First-principles data

## Ti6Fe16Sn7 (Fm-3m)
PBE results
magnetization M: 0.9 μB/atom

## corundum-type Ta2Mg4O9
PBEsol results
V/N: 11 Å3/atom
experiment: volume 10.82 Å³/atom (diffraction)

## B1 RbI
PBEsol results
V/N: 49 Å3/atom
experiment: volume 49.21 Å³/atom (diffraction)

## FeSb3 (iron antimonide) (Im-3), +4.5% shear, axes [110] and [001]
PBEsol results
largest on-site spin moment: 0.925 μ_B
strain energy Es: 5.277 meV per atom
shear stress τ: 1.586 GPa

## BiMnS3 (bismuth manganese sulfide) (C2/m), (010) in-plane biaxial strain of +2.25%
r2SCANh results
calculated Eg (direct): 1.298 eV
largest on-site spin moment: 3.302 μ_B

## Ca2OF2 (Cmmm), constrained to the Sr2OF2 lattice
PBEsol results
conduction-band effective mass: 0.55 m₀

## PbSiP2 (P3m1), (0001) in-plane biaxial strain of +1.6%
SevenNet-l3i5+D3(BJ) (machine-learned potential) results
V/N: 25 Å3/atom

## W
PET-OMat-S (machine-learned potential) results
V/N: 16 Å3/atom
experiment: volume 15.85 Å³/atom (diffraction)

## Li2Mn3BiO8 (lithium manganese bismuth oxide) (R-3m)
r2SCAN results
magnetization M: 0.0 μB/atom

## Ta2AlNi (Pmm2), at 8 GPa
PBEsol results
a: 2.773 angstrom
length of lattice vector b: 4.450 angstrom
cell length c: 4.714 angstrom
crystallographic density Dx: 12.78 g/cc
nearest-neighbor distance averaged over all atoms: 2.660 angstrom
average distance from the Ta site to its 12 nearest neighbors: 2.747 angstrom

## SnHfO3 (R-3)
optB88-vdW results
harmonic mean of the directional hole effective masses: 0.608 m₀

## SnCSi6 (R3m), (0001) in-plane biaxial strain of +1.5%
PBE results
remark: doubtful
density of electronic states g(E) within roughly 0.2 eV on either side of the Fermi level: 0.084 states/eV per atom